First-principles data

With DFT-LDA, we obtain for trigonal AlSCl [P3m1] a lowest q = 0 optical phonon frequency ν_opt (minus sign if imaginary) of 69.42 cm^-1. Calculations on rhombohedral ordered Cd0.5Hg0.5S0.5Te0.5 [R3m] with r2SCAN meta-GGA yield a lowest q = 0 optical phonon frequency ν_opt (minus sign if imaginary) of 14.66 cm^-1. Calculations on TiIr [Cmmm] (+1.5% biaxial strain in the (001) plane) with r2SCAN meta-GGA yield a lowest q = 0 optical phonon frequency ν_opt (minus sign if imaginary) of 97.33 cm^-1. With GFN1-xTB (tight binding), we obtain for orthorhombic B4P2AsSb [Amm2] a lowest q = 0 optical phonon frequency ν_opt (minus sign if imaginary) of 94.53 cm^-1. With PET-MAD-S 1.6 (machine-learned potential), we obtain for tetragonal SrPbP [P4/nmm] a lowest q = 0 optical phonon frequency ν_opt (minus sign if imaginary) of 27.99 cm^-1. With HSE12, we obtain for rhombohedral Ti2CO [R3m] a lowest q = 0 optical phonon frequency ν_opt (minus sign if imaginary) of 234.7 cm^-1. With HSE06+D3, we obtain for CaAgSeCl [R-3m] (+1.5% biaxial strain in the (0001) plane) a lowest q = 0 optical phonon frequency ν_opt (minus sign if imaginary) of 45.20 cm^-1. Calculations on Ga3SbAs2 [I-4m2] with r2SCAN meta-GGA yield a lowest q = 0 optical phonon frequency ν_opt (minus sign if imaginary) of 62.78 cm^-1, an average lattice thermal conductivity at 300 K of 23.69 W/(m·K), a κph(300 K) perpendicular to the c axis of 25.97 W/(m·K) and an isotopically pure lattice thermal conductivity κ_pure at 300 K, averaged over x, y and z of 24.18 W/(m·K). Calculations on InGaSb2 [P-4m2] with PET-OMat-S (machine-learned potential) yield a lowest q = 0 optical phonon frequency ν_opt (minus sign if imaginary) of 36.25 cm^-1. Calculations on tetragonal BaAl3Si [I4mm] with PET-MAD-S 1.6 (machine-learned potential) yield a lowest q = 0 optical phonon frequency ν_opt (minus sign if imaginary) of 120.7 cm^-1. With rVV10, we obtain for ZrSSe [P21/m] (+1.5% biaxial strain in the (100) plane) a lowest q = 0 optical phonon frequency ν_opt (minus sign if imaginary) of 59.56 cm^-1. With GGA-PBEsol, we obtain for ScYN2 [Pmmn] a lowest q = 0 optical phonon frequency ν_opt (minus sign if imaginary) of 134.8 cm^-1. With GGA-PBEsol, we obtain for tetragonal Hf2Ge [I4/mcm] (-3% biaxial strain in the (001) plane, other dimensions held) a lowest q = 0 optical phonon frequency ν_opt (minus sign if imaginary) of 101.2 cm^-1. Calculations on alpha-Bi2SeO5 (-0.8% uniaxial strain along [001]) with MACE-MPA-0+D3(BJ) (machine-learned potential) yield a lowest q = 0 optical phonon frequency ν_opt (minus sign if imaginary) of -35.20 cm^-1. With PET-OMat-S (machine-learned potential), we obtain for cubic SrMg4Sc [F-43m] (+2.4% uniaxial strain along [110], other dimensions held) a lowest q = 0 optical phonon frequency ν_opt (minus sign if imaginary) of 102.5 cm^-1. With GGA-PBEsol, we obtain for rhombohedral ordered Ga0.5Al0.5N [R3m] (+1% biaxial strain in the (10-10) plane) a lowest q = 0 optical phonon frequency ν_opt (minus sign if imaginary) of 111.8 cm^-1, an average high-frequency dielectric constant of 5.277 and a n∞ (orientational average) of 2.297. Experimentally, Ga0.5Al0.5N (alloy, P63mc) has an electronic permittivity of 4.4 (film, in the basal plane, infrared ellipsometry).